{"compound": "trigonal ordered Mg0.2Zn0.8O", "space_group": "P3m1", "method": "r²SCAN", "theoretical least direct gap [eV]": 1.46, "experiment": "Mg0.2Zn0.8O (alloy, Fm-3m): smallest direct gap = 4.73 eV (film, abstract says band gap)"}
{"compound": "geversite (platinum diantimonide)", "method": "r2SCANh", "theoretical least direct gap [eV]": 0.49, "density [g/cm³]": 10.72, "energy above competing phases [meV/atom]": -209, "experiment": "smallest direct gap = 0.4 eV, density = 10.964 g/cm³ (300 K)"}
{"compound": "monoclinic ordered MgSnAs0.5P1.5", "space_group": "C2", "method": "HSE", "theoretical least direct gap [eV]": 1.92, "theoretical band gap with spin-orbit coupling [eV]": 1.89}
{"compound": "paratellurite (tellurium(IV) oxide)", "method": "HSE", "theoretical least direct gap [eV]": 4.29, "theoretical band gap with spin-orbit coupling [eV]": 4.11, "experiment": "smallest direct gap = 3.79 eV (alpha-TeO2 (paratellurite), powder, diffuse reflectance spectroscopy), band gap = 3.58 eV (powder, 295 K, diffuse reflectance)"}
{"compound": "orthorhombic CuCdAlTe3", "space_group": "C2221", "method": "HSE", "theoretical least direct gap [eV]": 1.91}
{"compound": "orthorhombic BaGd2ZnO5", "space_group": "Pnma", "method": "HSE", "theoretical least direct gap [eV]": 4.57}
{"compound": "tetragonal AuIn5Se8", "space_group": "P-42m", "method": "HSE", "theoretical least direct gap [eV]": 0.97}
{"compound": "tetragonal Ba3Sc2O5F2", "space_group": "I4/mmm", "method": "HSE", "theoretical least direct gap [eV]": 5.71, "theoretical band gap with spin-orbit coupling [eV]": 5.48}
{"compound": "monoclinic H10B2N2 (hydrazine bisborane)", "space_group": "Pc", "method": "HSE", "theoretical least direct gap [eV]": 7.54}
{"compound": "GdAuTe2", "space_group": "P3m1", "method": "HSE", "theoretical least direct gap [eV]": 0.98}
{"compound": "triclinic BaRhHf7O16", "space_group": "P1", "method": "r2SCAN0", "theoretical least direct gap [eV]": 4.27, "density [g/cm³]": 9.18, "energy above competing phases [meV/atom]": 96}
{"compound": "CaZrGeO5", "space_group": "P-1", "method": "PBE0", "theoretical least direct gap [eV]": 6.44, "density [g/cm³]": 4.42, "energy above competing phases [meV/atom]": 4}
{"compound": "Ba2GaSnN", "space_group": "P21/m", "method": "HSE", "theoretical least direct gap [eV]": 0.64, "theoretical band gap with spin-orbit coupling [eV]": 0.10}
{"compound": "tetragonal BiAsO4 (bismuth orthoarsenate)", "space_group": "I41/a", "method": "HSE", "theoretical least direct gap [eV]": 4.58, "density [g/cm³]": 7.62, "energy above competing phases [meV/atom]": 17, "experiment": "density = 7.64 g/cm³ (tetrarooseveltite, scheelite type, from X-ray cell)"}
{"compound": "monoclinic ZnBeGe2N4", "space_group": "Pc", "method": "HSE", "theoretical least direct gap [eV]": 4.02}
{"compound": "InNbO3", "space_group": "P1", "method": "HSE", "theoretical least direct gap [eV]": 1.65, "density [g/cm³]": 5.64, "energy above competing phases [meV/atom]": 71}
{"compound": "rhombohedral ordered Ba0.2Sr0.4Ca0.4F2", "space_group": "R-3m", "method": "HSE", "theoretical least direct gap [eV]": 8.92}
{"compound": "orthorhombic LaNiB3O7", "space_group": "Cmme", "method": "HSE", "theoretical least direct gap [eV]": 5.16, "theoretical band gap with spin-orbit coupling [eV]": 5.08}
{"compound": "cubic RuPb", "space_group": "P213", "method": "HSE", "theoretical least direct gap [eV]": 0.42}
{"compound": "ZnMoO4", "space_group": "P2/c", "method": "r²SCAN", "theoretical least direct gap [eV]": 2.57, "experiment": "band gap = 3.22 eV (wolframite)"}
{"compound": "orthorhombic Tl2CaSe2", "space_group": "Ibam", "method": "HSE", "theoretical least direct gap [eV]": 1.65, "theoretical band gap with spin-orbit coupling [eV]": 1.46}
{"compound": "tetragonal Ag2ZnGeTe4", "space_group": "I-4", "method": "HSE", "theoretical least direct gap [eV]": 0.86, "theoretical band gap with spin-orbit coupling [eV]": 0.64}
{"compound": "pyrochlore neodymium zirconium oxide", "method": "HSE", "remark": "4f levels left out", "theoretical least direct gap [eV]": 5.14, "theoretical band gap with spin-orbit coupling [eV]": 5.09}
{"compound": "triclinic Bi24RuAs7S48", "space_group": "P1", "method": "HSE", "theoretical least direct gap [eV]": 1.28}